Simulation summary

PET-OMAD-S (machine-learned potential) predicts that TlAl (space group Cmmm) has an atomic volume of 23.3 Å^3/atom. WC gives Nb₂HfPb₃O₉ (space group Cmmm, #65) (+2% (100) biaxial strain) an atomic volume of 13.7 Å^3/atom. PW91 predicts that AlYO3 (space group P3m1) has an atomic volume of 12.5 Å^3/atom. In the lab, AlYO3 (P63/mmc) shows a volume of 12.34 Å³/atom (diffraction). SevenNet-0 (machine-learned potential) gives Pt₃CoGeSi₃ (space group Pm, #6) (-1% (010) biaxial strain) an atomic volume of 14.8 Å^3/atom. DFT-PBEsol predicts that C15 Mn₂Zr has an atomic volume of 13.8 Å^3/atom. PET-MAD-S 1.6+D3(BJ) (machine-learned potential) predicts that HfSnTe2Se2 (space group C2) (-0.75% uniaxial strain along [100]) has an atomic volume of 34.5 Å^3/atom. MACE-MPA-0 (machine-learned potential) gives NbNaN₂ (space group R3̄m, #166) an atomic volume of 12.4 Å^3/atom. PBE+D3(BJ) gives ordered InP₀.₂As₀.₈ (space group I4̄, #82) (-1% uniaxial strain parallel to [100]) an atomic volume of 27.9 Å^3/atom.